Computed values

When tetragonal SmVO4 (#88) is calculated with DFT-HSE06 (remark: 4f levels left out), the computed direct gap Eg^dir is 4.55 eV.
We ran DFT-HSE06 on LiInTeSe (I212121) and found that its computed direct gap Eg^dir is 2.40 eV and its computed band gap with SOC is 2.15 eV.
We ran DFT-HSE06 on Na2GeTeO6 (R3) and found that its computed direct gap Eg^dir is 5.18 eV, its computed band gap with SOC is 5.04 eV, its density is 4.72 g/cm^3 and its formation energy ΔEcp relative to the most competing phases is -39 meV per atom.
We ran DFT-HSE06 on monoclinic Bi3InS6 (#11) and found that its computed direct gap Eg^dir is 1.81 eV and its computed band gap with SOC is 1.41 eV.
We ran DFT-HSE06 on Sr6MnO8 (Fm-3m) and found that its computed direct gap Eg^dir is 3.39 eV.
When trigonal InGeSe3 (#162) is calculated with DFT-HSE06, the computed direct gap Eg^dir is 1.72 eV and the computed band gap with SOC is 1.19 eV.
Measurements on In2O3 (Ia-3) find a band gap of 2.7 eV. Measurements on In2O3 (cubic, Ia-3) find a band gap of 2.8 eV (direct) and a density of 7.12 g/cm³. When orthorhombic In2O3 (#60) is calculated with DFT-HSE06, the computed direct gap Eg^dir is 2.53 eV, the computed band gap with SOC is 2.53 eV, the density is 7.52 g/cm^3 and the formation energy ΔEcp relative to the most competing phases is 51 meV per atom.
In experiments on BaLa2ZnO5 (I4/mcm), the optical gap is 4.7 eV (roughly, from a Tauc plot for an indirect gap, at an unstated temperature, by diffuse reflectance, on a powder). We ran r2SCAN0 on tetragonal BaLa2ZnO5 (#140) and found that its computed direct gap Eg^dir is 6.03 eV, its computed band gap with SOC is 5.67 eV, its density is 6.81 g/cm^3 and its formation energy ΔEcp relative to the most competing phases is -17 meV per atom.
When cubic Y2GeSe4 (#227) is calculated with DFT-HSE06, the computed direct gap Eg^dir is 1.62 eV and the computed band gap with SOC is 1.57 eV.
When AgGaS2 (I-42d) is measured, the band gap is 2.7 eV and the band gap is 2.7 eV (77 K, photoluminescence excitation). When chalcopyrite AgGaS2 is calculated with DFT-HSE06, the computed direct gap Eg^dir is 2.25 eV and the computed band gap with SOC is 2.24 eV.
We ran DFT-HSE06 on KSmO2 (R-3m) (remark: 4f levels left out) and found that its computed direct gap Eg^dir is 5.42 eV and its computed band gap with SOC is 5.23 eV.
We ran DFT-HSE06 on orthorhombic Ag2SiTe2S (#36) and found that its computed direct gap Eg^dir is 1.62 eV and its computed band gap with SOC is 1.18 eV.
We ran DFT-HSE06 on tetragonal Au2GaBS4 (#82) and found that its computed direct gap Eg^dir is 1.73 eV, its computed band gap with SOC is 1.49 eV, its density is 6.76 g/cm^3 and its formation energy ΔEcp relative to the most competing phases is 153 meV per atom.
When Ti2GeO6 (P42/mnm) is calculated with DFT-HSE06, the computed direct gap Eg^dir is 2.98 eV.
In the lab, Sr2ZnGe2O7 (P-421m) shows a band gap of 4.31 eV (powder, 295 K, diffuse reflectance). When melilite-type Sr2ZnGe2O7 is calculated with DFT-HSE06, the computed direct gap Eg^dir is 5.03 eV.
We ran DFT-HSE06 on tetragonal Al4CON2 (#121) and found that its computed direct gap Eg^dir is 3.59 eV.
We ran DFT-HSE06 on tetragonal Y3Ge6N11 (#100) and found that its computed direct gap Eg^dir is 4.19 eV, its computed band gap with SOC is 4.07 eV, its density is 5.28 g/cm^3 and its formation energy ΔEcp relative to the most competing phases is 42 meV per atom.
We ran DFT-HSE06 on PbSi4Te4Se (R3m) and found that its computed direct gap Eg^dir is 0.35 eV and its computed band gap with SOC is 0.10 eV.
We ran DFT-HSE06 on In3AlN4 (Cm) and found that its computed direct gap Eg^dir is 1.44 eV.
We ran DFT-HSE06 on tetragonal Cu2MgIn2S5 (#122) and found that its computed direct gap Eg^dir is 1.58 eV and its computed band gap with SOC is 1.57 eV.
We ran DFT-r2SCAN on rhombohedral Mg2InSbO6 (#146) and found that its computed direct gap Eg^dir is 3.17 eV.
We ran DFT-HSE06 on rhombohedral Ag3NSeO3 (#161) and found that its computed direct gap Eg^dir is 1.97 eV and its computed band gap with SOC is 1.80 eV.
We ran DFT-HSE06 on rhombohedral YCr(BO3)2 (#148) and found that its computed direct gap Eg^dir is 5.16 eV and its computed band gap with SOC is 5.16 eV.
When rhombohedral Cd4ZnS5 (#160) is calculated with DFT-HSE06, the computed direct gap Eg^dir is 2.23 eV and the computed band gap with SOC is 2.20 eV.
When tetragonal CuBe2AlTe4 (#121) is calculated with DFT-HSE06, the computed direct gap Eg^dir is 2.45 eV.
When hexagonal LuScO3 (#185) is calculated with DFT-HSE06, the computed direct gap Eg^dir is 4.71 eV.
When monoclinic MgInF5 (#15) is calculated with DFT-HSE06, the computed direct gap Eg^dir is 7.07 eV.
When GaCr(BO3)2 (R-3) is calculated with DFT-HSE06, the computed direct gap Eg^dir is 5.11 eV.
When dolomite-type SrSn(BO3)2 (R-3) is calculated with DFT-HSE06, the computed direct gap Eg^dir is 6.37 eV.
We ran DFT-HSE06 on orthorhombic MgCd2S3 (#36) and found that its computed direct gap Eg^dir is 2.98 eV and its computed band gap with SOC is 2.96 eV.
We ran DFT-HSE06 on monoclinic BaPbOTe (#12) and found that its computed direct gap Eg^dir is 2.40 eV.
Experimentally, ZnSb (Pbca) has a band gap of 0.56 eV (orthorhombic, 0 K) and a density of 6.383 g/cm³. When orthorhombic ZnSb (#61) is calculated with r2SCANh, the computed direct gap Eg^dir is 1.06 eV, the computed band gap with SOC is 0.71 eV, the density is 6.37 g/cm^3 and the formation energy ΔEcp relative to the most competing phases is 2 meV per atom.